DFT results

As measured, AsGa (F-43m) has a band gap of 1.42 eV (300 K, bulk). When rhombohedral AsGa in R3̄m, no. 166 is calculated with GW (G₀W₀@PBE), the calculated energy band gap is 0.69 eV.
When hexagonal GeTi in P6₃/mmc, no. 194 is calculated with DFT-r2SCAN, the D(E) averaged from about 0.2 eV below to about 0.2 eV above E_F is 0.273 states/eV per atom.
When monoclinic La₂O₆ScY in Pm, no. 6 is calculated with DFT-PBE (remark: doubtful), the harmonic mean of the directional hole effective masses is 2.667 m0.
We ran DFT-r2SCAN on a 2D form of MoS₂ and found that its calculated energy band gap is 1.66 eV.
We ran DFT-r2SCAN on monoclinic O₈ScTa₂Y in P2, no. 3 and found that its V/N is 12.2 Å³/atom.
We ran DFT (LDA) on C₂Sr-II in C2/c, no. 15 (-1% axial strain in the [001] direction) and found that its harmonic mean of the directional hole effective masses is 2.957 m0.
We ran DFT (LDA) on tetragonal ordered Ba₀.₅Ca₀.₅TiO₃ in P4/mmm, no. 123 (biaxially strained by -1.5% in the (001) plane) and found that its calculated energy band gap is 1.76 eV.
We ran PET-OMat-S (machine-learned potential) on cubic Pb₃Zn in Fm3̄m, no. 225 and found that its formation energy is 0.13 eV/atom.
When a 2D form of GeSSe (both in-plane lattice constants changed by +4%) is calculated with DFT-PBE, the ⟨d_NN⟩ is 2.541 Å, the z_max − z_min of the atomic positions is 2.837 Å, the shortest bond length from Ge to its first coordination sphere is 2.515 Å and the maximum distance from Ge to its first-shell neighbors is 2.592 Å.
When Ga5Al5C6N2 in P3m1 is calculated with DFT-PBEsol, the harmonic mean of the directional hole effective masses is 0.507 m0.
We ran DFT-PBEsol on cubic CoRh in Pm3̄m, no. 221 (remark: doubtful: it includes the strain energy of another functional's geometry) and found that its formation energy is 0.22 eV/atom.
We ran DFT-r2SCAN on KCdLuH6 in P3m1 (on the lattice of KMgLuH6) and found that its calculated minimum vertical band gap is 1.892 eV.
When hexagonal ordered Hf₀.₅Zr₀.₅N in P6̄m2, no. 187 is calculated with DFT-PBEsol, the D(E) averaged from about 0.4 eV below to about 0.4 eV above E_F is 0.252 states/eV per atom and the relative energy E_rel (reference: C2/m ordering) is -0.719 meV per atom.
When zinc-blende CdS in F-43m (+1% uniaxial strain along [001]) is calculated with DFT-PBEsol, the softest optical mode frequency at q = 0 (negative if unstable) is 233.0 1/cm.
Experiment gives Sn (I41/amd) a volume of 27.06 Å³/atom (298 K, diffraction). We ran DFT-PBE on cubic Sn in Ia3̄, no. 206 and found that its V/N is 33.3 Å³/atom.
We ran DFT-PBEsol on orthorhombic BCoNi in Fmmm, no. 69 (pressurized to 16 GPa) and found that its lattice constant a is 4.073 Å, its unit cell dimension b is 6.838 Å, its lattice parameter c is 6.874 Å, its crystallographic density D_x is 8.912 g/cm^3, its ⟨d_NN⟩ is 2.063 Å and its shortest bond length from B to its first coordination sphere is 2.036 Å.
We ran revTPSS on Sr2IrPdO6 in I4/m (on the lattice of Sr2IrNiO6) and found that its net magnetic moment μ is 0.18 Bohr magnetons per atom.
When tetragonal ordered AgAl₀.₅Ga₀.₅S₂ in I4̄, no. 82 is calculated with DFT-PBE, the B_0 is 62 GPa.
We ran DFT (LDA) on orthorhombic Ge₂Si in Imm2, no. 44 (remark: doubtful) and found that its conduction-band effective mass is 0.25 m0.
We ran DFT-r2SCAN on δ-Al₃Pd₂ in P3̄m1, no. 164 and found that its V/N is 15.9 Å³/atom.
We ran PET-MAD-S 1.6 (machine-learned potential) on monoclinic ordered Si₀.₃₇₅Ge₀.₆₂₅ in Cm, no. 8 and found that its V/N is 21.8 Å³/atom.
When rhombohedral ordered In₀.₅Al₀.₅P₀.₅Sb₀.₅ in R3m, no. 160 (biaxially strained by -1% in the (0001) plane) is calculated with DFT-PBE, the D(E) averaged from about 0.2 eV below to about 0.2 eV above E_F is 0.101 states/eV per atom, the energy difference ΔE with respect to the unstrained lattice is 1.881 meV per atom and the avg. in-plane stress (+ = tension) is -1.033 GPa.
We ran PET-OMat-S (machine-learned potential) on tetragonal Hf₄N₃ in I4/mmm, no. 139 and found that its formation energy is -1.59 eV/atom.
When InSnPBr in R3m is calculated with optB88-vdW, the stiffness matrix element C13 is 21.33 GPa, the stiffness matrix element C33 is 38.30 GPa, the stiffness matrix element C44 is 11.42 GPa and the Poisson's ratio ν_H in the Hill approximation is 0.313.
We ran DFT-PBE on hexagonal C₂SiTi in P6₃mc, no. 186 and found that its harmonic mean of the directional hole effective masses is 0.674 m0.
In the lab, CoLiO2 (R-3m) shows a formation enthalpy of -679.6 kJ/mol, or -1.761 eV/atom (powder, 300 K). We ran revPBE on hexagonal CoLiO₂ in P6₃mc, no. 186 (remark: doubtful: it includes the strain energy of another functional's geometry) and found that its formation energy is -1.29 eV/atom.
We ran GFN1-xTB (tight binding) on cubic ordered BeSe₀.₇₅S₀.₂₅ in P4̄3m, no. 215 (-3% biaxial (111) strain at constant perpendicular cell length) and found that its softest optical mode frequency at q = 0 (negative if unstable) is 168.4 1/cm.
When tetragonal AlCoIrTi in P4mm, no. 99 is calculated with SevenNet-0 (machine-learned potential), the B_0 is 213 GPa.
When HfGeSi2O8 in I-4m2 (on the lattice of HfZrSi2O8) is calculated with DFT-PBEsol, the harmonic mean of the directional hole effective masses is 2.310 m0.
We ran DFT-PBEsol on orthorhombic ordered AlAs₀.₇₅Sb₀.₂₅ in Pmm2, no. 25 (remark: doubtful) and found that its harmonic mean of the directional hole effective masses is 0.362 m0.
We ran DFT-PBEsol on cubic C₇Si in P4̄3m, no. 215 and found that its crystallographic density D_x is 3.412 g/cm^3, its ⟨d_NN⟩ is 1.626 Å, its lattice constant a is 3.793 Å and its mean C-site bond distance (CN = 4) is 1.629 Å.
When orthorhombic Co₂Ge in Pnma, no. 62 (-2.25% axial strain in the [100] direction) is calculated with r²SCAN+rVV10, the D(E) averaged from about 0.4 eV below to about 0.4 eV above E_F is 0.743 states/eV per atom, the spin polarization near the Fermi level is -43.20 % and the largest local spin magnetic moment μ_spin is 1.207 Bohr magnetons.